DFT results

rock-salt GeSe (Fm-3m) (at 1 GPa) was studied in TPSS, where its volume equals 21.5 Å³/atom. Measurements on GeSe (Pnma) at ambient pressure find a volume of 22.57 Å³/atom (diffraction).